monoclinic Co2 Mn1 Ni2 (C2/m)
functional: HISS
remark: doubtful: the cell and its end members may not have kept one structure
E_mix (ref. MnNi4 and MnCo4, both I4/m): -77.45 meV per atom

rhombohedral Co1 Ge4 Pd1 (R-3m), biaxial ε∥ = -1%, (0001) plane
functional: vdW-DF-cx
computed electronic band gap: 0.00 eV

monoclinic Se6 Ta1 Te2 Ti3 (P2/m)
functional: r2SCAN+rVV10
lowest optical phonon frequency at Γ (imaginary shown as negative): 25.68 cm⁻¹

rhombohedral C5 Si4 Sn1 (R3m)
functional: HSE06
computed Eg^dir: 2.989 eV

monoclinic Ag1 Cd2 Ga1 S3 Se1 (Cm)
functional: GGA-PBEsol
longitudinal sound speed in the polycrystalline material: 4.161 km/s
speed of sound (shear waves, polycrystal): 1.924 km/s
Debye temperature ΘD from the average sound velocity: 224.9 K

hexagonal Ca1 Cu1 Ge1 (P63/mmc)
functional: GAM
remark: doubtful: it relaxed to a cell whose proportions differ from the given one's by over 8%
atomic volume: 20.4 Å³/atom
expt.: Ca1 Cu1 Ge1 (Pna21): volume = 19.46 Å³/atom (diffraction)

In3Ga2Sb5 (R3m)
functional: r²SCAN
lowest optical phonon frequency at Γ (imaginary shown as negative): 27.64 cm⁻¹

monoclinic Fe1 Nb1 Ti2 V2 (C2/m), (100) in-plane biaxial strain of -4.5%, no out-of-plane cell relaxation
functional: r²SCAN
remark: doubtful: the average over energy may be far from the value at the Fermi level itself, and can even change the other way
density of states N(E) averaged over approximately EF ± 0.2 eV: 0.751 states/eV per atom

trigonal As6 Ga5 In1 (P31m), uniaxially strained by +3% along [11-20]
functional: HSE06
atomic volume: 24.2 Å³/atom

LiMgPdSn-type MnCoNiAl
functional: r²SCAN
remark: without LO-TO splitting
maximum zone-center phonon frequency (no LO-TO splitting): 339 cm⁻¹

tetragonal Ga1 Rh1 Sr1 (P4/nmm)
functional: GGA-PBEsol
atomic volume: 23.2 Å³/atom

Hf2N2Se (C2/m)
functional: SOGGA11
atomic volume: 14.9 Å³/atom

monoclinic Al3 Ca3 Co1 Cu2 Sr3 (Cm)
functional: HSE12
computed electronic band gap: 0.00 eV

trigonal Cd1 Hg1 Se4 Zn2 (P3m1), applied [11-20]–[1-100] shear of +2.25%
functional: HSE06
mean nearest-neighbor separation: 2.537 Å
minimum first-shell coordination distance d_min of Cd: 2.617 Å
d_max from Cd to its first coordination shell: 2.646 Å

orthorhombic Si1 Zn3 Zr2 (Pmm2), using the Zr2Zn3Ga cell parameters
functional: GGA-PBEsol
lowest optical phonon frequency at Γ (imaginary shown as negative): 92.87 cm⁻¹

ZrMoN (P4/nmm)
functional: LDA
atomic volume: 12.9 Å³/atom